Calculated properties

Task: estimate the PET-OMAD-S (machine-learned potential) result for tetragonal ZrNi2Si2 (I4/mmm) (at p = 7.5 GPa).
Answer: volume 13 Å³/atom
Experiment gives ZrNi2Si2 (I4/mmm) at ambient pressure a volume of 13.61 Å³/atom (diffraction).

Q: What does DFT (PBEsol) give for rhombohedral Ta2W3 (R-3m)?
A: The volume is 16 Å³/atom.